Calculated properties

r2SCAN run on Ba₇Ir₂O₁₄ (P1) finished: net moment = 0.00 μB per atom
the study of adsorption in HSE06+D4 (starting from r2SCAN+D3's structures) run on Li₂ZrSnS₄ (P2/c), (121) surface plane, slab: large finished: adsorption energy of CO by HSE06+D4 = -0.61 eV
r2SCAN run on Co₃ZnSn₂ (P6̄m2) finished: density = 8.15 g/cm³, cohesive energy = 3.65 eV/atom, states at Fermi level = 0.43 per eV per atom
r2SCAN run on MgTiNb₇Ge₄C₆ (Pm) finished: net moment = 0.00 μB per atom
r2SCAN run on Sr₅NiPd₂Zn₂ (Cmc2₁), (021) surface plane, non-spin-polarized finished: surface energy = 0.50 J/m²
derived from HSE06, and from the study of self-trapping (r2SCAN+rVV10, with the carrier's self-interaction removed), with any spin-orbit correction run on Bi₃Sb₃F₂₂ (P1) finished: calculated band gap, with any spin-orbit shift, less the depth of the self-trapped electron's level = 1.44 eV
r2SCAN run on LiGdSiO₄ (Pnma) finished: volume = 11.4 Å³ per atom
r2SCANh run on half-Heusler ThNiSn finished: calculated band gap = 0.79 eV
r2SCAN run on LiTa₂Se₄ (Pmma) (remark: with most of the surface rearranged) finished: mean surface energy of the equilibrium shape = 0.49 J/m², share of the equilibrium shape on its main form of face = 44 %, flatness of the equilibrium shape = 2.74, elongation of the equilibrium shape = 1.11, sphericity of the equilibrium shape = 0.77, formation energy of a 5 nm particle = -0.998 eV per atom
r2SCAN+U+rVV10 run on TlNi₂GeO₃(AsO₄) (R3̄) finished: density = 6.27 g/cm³
r2SCAN run on MnGa₄ (Im3̄m), (100) surface plane finished: surface energy = 1.52 J/m²
r2SCAN+U+rVV10 run on alpha-Cu3V2O8 (P-1) finished: energy of formation = -1.62 eV per atom
r2SCAN run on Co2VGe (Fm-3m) finished: energy of formation = -0.24 eV per atom
derived from HSE06, and from the study of self-trapping (r2SCAN+rVV10, with the carrier's self-interaction removed), with any spin-orbit correction run on (H₃O)₂(N₂O₅)(NO₃)₂ (P1̄) finished: calculated band gap, with any spin-orbit shift, less the depth of the self-trapped hole's level = 2.41 eV
r2SCAN run on pyrochlore Pb₄Ru₄O₁₃ finished: volume = 13.0 Å³ per atom
r2SCAN+rVV10 run on TiCoGa5 (P4/mmm), (102) surface, no spin finished: surface energy = 1.40 J/m²
r2SCAN run on Ti₂Os₃Ge (P3̄m1) finished: net moment = 0.00 μB per atom
r2SCAN run on NbMo₃Co₄Si₄ (P1) finished: energy of formation = -0.50 eV per atom
r2SCAN+U run on Na₄Mn₁₁O₂₄ (P1) finished: bulk modulus = 73 GPa
r2SCAN+rVV10 run on InGeAsS (P63mc) finished: bulk modulus = 33 GPa
r2SCAN run on CCTO (CaCu₃Ti₄O₁₂) finished: energy of formation = -2.58 eV per atom
r2SCAN+rVV10 run on HfNb₃Se₂ (P4mm) finished: net moment = 0.00 μB per atom
r2SCAN+rVV10 run on ScS (P6₃/mmc) finished: volume = 17.9 Å³ per atom [experiment: ScS (Fm-3m): volume 17.23 Å³/atom (diffraction)]
HSEsol run on Mg6Zn16InGaTe24 (P1), no spin finished: density = 5.19 g/cm³